crystal & space group & case & theory & remark & average volume per atom [Å^3/atom] & experiment \\
\hline
Al₂SrTe₄ & P4/nbm & (110)-plane biaxial strain: -3% & LDA & - & 29.5 & - \\
Pd₂Ta & Immm & -0.75% strain applied along the [001] axis & rVV10 & - & 16.3 & unstrained Pd2Ta (Immm): volume = 15.36 Å³/atom (diffraction) \\
Co₂PtTi & P4/mmm & (001)-plane biaxial strain: -1.5% & EAM (force field) & doubtful: it relaxed to a cell whose proportions differ from the given one's by over 8% & 13.3 & - \\
AlGaLi₂Se₄ & I4̄2m & - & rMS-RPBEl & - & 23.9 & - \\
NaIrF6 & R-3 & - & PBEsol & doubtful: two programs disagree under PBEsol & 16.3 & - \\
AuCuInZr & F4̄3m & - & PBEsol & - & 17.6 & - \\
BaSr3I4Br4 & Pm & - & PET-OMat-S (machine-learned potential) & - & 35.6 & - \\
Cu₂Ni & I4/mmm & -2.4% strain applied along the [110] axis & vdW-DF-C09 & - & 10.9 & - \\